First-principles data

Formula, Space group, Case, measured, Functional, Remark, Result
cubic SrF2, Fm-3m, -, -, HSE06@PBE, -, calculated band gap 9.10 eV
W, Im3̄m, -, "shear modulus = 160 GPa (bcc, polycrystal), Young's modulus = 410 GPa (bcc), C11 = 523 GPa (single crystal, 293 K), C12 = 204.4 GPa (single crystal, 300 K), C44 = 153 GPa (single crystal)", GGA-PBEsol, -, density of states within about 0.4 eV of the Fermi level 0.481 states/eV per atom; shear modulus (Hill average) 157.2 GPa; Young's modulus (Hill average) 406.3 GPa; elastic constant C11 548.4 GPa; elastic constant C12 214.9 GPa; elastic constant C44 151.1 GPa
KLaO₂, R3̄m, -, -, HSE06, -, calculated band gap 5.22 eV
rock-salt ScN, Fm-3m, -, -, GGA-PBEsol, -, shear modulus (Hill average) 166.5 GPa; Young's modulus (Hill average) 396.5 GPa; elastic constant C11 428.1 GPa; elastic constant C12 106.2 GPa; elastic constant C44 170.4 GPa; highest zone-centre vibration of the computed cell 536.3 cm⁻¹
ZrTaCN, P3m1, -, -, AM05, -, density of states within about 0.2 eV of the Fermi level 0.212 states/eV per atom; mean Fermi velocity 5.165 10⁵ m/s
AlCu₃, P6̄m2, -, "AlCu3 (phase not stated): formation enthalpy = -16.8 kcal/mol, or -0.182 eV/atom (298 K)", GGA-PBE, -, energy of formation -0.06 eV/atom
TiIrAl, I4mm, -, -, GGA-PBEsol, -, density 10.07 g/cm³; mean distance to the nearest neighbour 2.615 Å; lattice constant a 2.928 Å; lattice constant c 10.27 Å; mean distance from the Ir site to its 12 nearest neighbours 2.724 Å
Ca2ZnN2, I4/mmm, -, -, GGA-PBEsol, -, elastic constant C13 44.35 GPa; elastic constant C33 239.5 GPa; elastic constant C44 28.66 GPa; Poisson's ratio (Hill average) 0.270; longitudinal speed of sound in a polycrystal 6.428 km/s; transverse speed of sound in a polycrystal 3.611 km/s
zinc-blende CdS, F-43m, -2.4% biaxial strain in the (001) plane, "unstrained CdS (hexagonal, P63mc): hole mobility = 50 cm²/(V s) (300 K, highest reported); unstrained CdS (sphalerite, F-43m): electron mobility = 20 cm²/(V s)", PBEsol on HSE06 bands with spin–orbit coupling, -, "electron mobility at 300 K (mean over directions) 387.6 cm²/(V s); electron mobility at 300 K (in the strained plane, on average) 384.1 cm²/(V s); electron mobility at 300 K (normal to the strained plane) 394.5 cm²/(V s); hole mobility at 300 K (mean over directions) 39.98 cm²/(V s); hole mobility at 300 K (in the strained plane, on average) 40.81 cm²/(V s); hole mobility at 300 K (normal to the strained plane) 38.31 cm²/(V s)"
CsCl-type MgAu, -, -, -, PET-OMAD-S (machine-learned potential), -, shear modulus (Hill average) 31.75 GPa; Young's modulus (Hill average) 84.76 GPa; elastic constant C11 104.0 GPa; elastic constant C12 76.36 GPa; elastic constant C44 54.80 GPa; highest zone-centre vibration of the computed cell 259.0 cm⁻¹
NaAlSi, P4/nmm, "+2% (001) biaxial strain, out-of-plane dimension fixed", "unstrained NaAlSi (tetragonal anti-PbFCl type, P4/nmm): resistivity = 1660 μΩ cm (in the basal plane, 300 K, electrical transport), resistivity = 19700 μΩ cm (along c, 300 K, electrical transport)", GGA-PBEsol, doubtful, resistivity from phonons at 300 K (in the basal plane) 62.16 μΩ cm; resistivity from phonons at 300 K (along c) 1802 μΩ cm; electron-phonon coupling constant λ 0.334; electrons' mean free path at 300 K 6.463 nm
β-SrCN₂, -, under biaxial strain of -1.6% in the (0001) plane, -, GGA-PBEsol, -, "hole mass (harmonic mean over directions) 0.845 m_e; energy relative to the unstrained cell 2.682 meV/atom; mean in-plane stress, positive in tension -1.489 GPa"